First-principles data

CoPdO3 [R3c] by LAK → theoretical band gap 0.00 eV
ordered Sn1.5Si1.5N4 [C2, #5] by GW (G0W0 from r2SCAN) → theoretical band gap 2.77 eV
FeNiPt6 intermetallic [I4/mmm, #139] by rSCAN → theoretical band gap 0.00 eV
MnCoPd2Ni2 intermetallic [P2/m, #10], -1.5% uniaxial strain along [010] by PBEsol+DMFT → theoretical band gap 0.00 eV
Ti2AuAl [I4/mmm], on the lattice of Hf2AuAl by HSE06 → theoretical band gap 0.00 eV
CuZnHgBS4 [I-4, #82] by HSE06 → theoretical band gap 1.93 eV
Ti2CuAl2 intermetallic [I4mm, #107], -1% biaxial strain in the (001) plane by r2SCAN → theoretical band gap 0.00 eV
K3Ag3SbAs [R3m, #160], at 3 GPa by HSE06 → theoretical band gap 1.66 eV
sodium chromium hafnium telluride NaCrHfTe4 [Cm, #8], spins alternating (110) planes by HISS → theoretical band gap 0.87 eV
titanium molybdenum tin sulfide TiMo2SnS8 [P2/m, #10], at 4 GPa by HSE06 → theoretical band gap 0.00 eV
TaW2BC [Pmc21] by HSE06 → theoretical band gap 0.00 eV
PuGa2 [P6/mmm], +2.25% biaxial strain in the (11-20) plane, other dimensions held by r2SCAN → theoretical band gap 0.00 eV
cesium iridium bromide Cs2IrBr5 [P4/mmm, #123] by PBEsol → theoretical band gap 0.00 eV
Ag4SiGeS6 [P1], +2% uniaxial strain along [100] by PBEsol → theoretical band gap 0.61 eV
AgBiSiSe4 [P1, #1] by HSE06 (remark: doubtful: the cells may differ in a second way, such as a distortion that only some of them made, so their differences needn't come from the stated change) → theoretical band gap 1.51 eV
AgC4N3 (silver tricyanomethanide) [Ima2, #46], +1.6% biaxial strain in the (010) plane by TASK → theoretical band gap 4.25 eV
Rh2ZnPdBi8 [I4/mmm] by HSE06 → theoretical band gap 0.00 eV
RbLiH2Br2Cl2 [C2, #5] by HSE06 → theoretical band gap 5.65 eV
beryllium zinc telluride Be2Zn3Te5 [R3m, #160] by mTASK → theoretical band gap 3.15 eV; vs measured: Be2Zn3Te5 (alloy, F-43m): smallest direct gap 2.97 eV (film, doped, 295 K, optical absorption edge)
sodium lithium tantalum oxide NaLiTa2O6 [R3, #146], R3 order with 100% unlike pairs by SG4 → theoretical band gap 3.30 eV
Cs2Cu2Cd2Se3S [Cm, #8], +2.25% uniaxial strain along [100], other dimensions held by mBJ → theoretical band gap 2.27 eV
hexagonal Gd2O3 [P-3m1] by DD-r2SCANH (remark: doubtful: the k-points may have missed a band edge, or a crossing of bands) → theoretical band gap 6.11 eV; vs measured: Gd2O3 (Ia-3): band gap 5.5 eV
CdPd5Zn2 intermetallic [P42/mmc, #131] by PBEsol+DMFT → theoretical band gap 0.00 eV
rubidium lanthanum sulfide RbLaS2 [R-3m, #166] by evGW@r2SCAN → theoretical band gap 4.55 eV; vs measured: RbLaS2 (R-3m): optical gap 3.84 eV (at room temperature, from photoluminescence excitation spectra, on an Eu-doped single crystal)